DFT-r2SCAN predicts that H6K2LiRh in Fm-3m, #225 has a V/N of 12 A^3/atom. r²SCAN+rVV10 gives MgTe (magnesium telluride) in Fm-3m, #225 a V/N of 26 A^3/atom. Measurements on MgTe (P63mc) find a volume of 32.42 Å³/atom (diffraction). DFT-r2SCAN gives CaMnHf2Se6 in C2 a V/N of 26 A^3/atom. r²SCAN+rVV10 predicts that SnMoSe5 in P1 has a V/N of 26 A^3/atom. DFT-r2SCAN gives Zn2N in P-3m1 a V/N of 13 A^3/atom. r²SCAN+rVV10 predicts that AgGaNb2S5 in P31m, #157 has a V/N of 20 A^3/atom. HSE06+D3 predicts that La3MoS6 in P21/m has a V/N of 22 A^3/atom. DFT-r2SCAN predicts that MnPd in P4/mmm has a V/N of 15 A^3/atom. Experimentally, MnPd (Pm-3m) has a volume of 15.63 Å³/atom (diffraction). r²SCAN+U predicts that Cu2In2O5 in P21212, #18 has a V/N of 12 A^3/atom. Measurements on Cu2In2O5 (Pna21) find a volume of 11.85 Å³/atom (diffraction). DFT-r2SCAN gives WMn4B2 in Cmmm a V/N of 11 A^3/atom. DFT-r2SCAN gives LiMn2Pd3 in Pmmm, #47 a V/N of 14 A^3/atom. r²SCAN+rVV10 predicts that Cl2Pb5Se4 in C2/m, #12 has a V/N of 31 A^3/atom.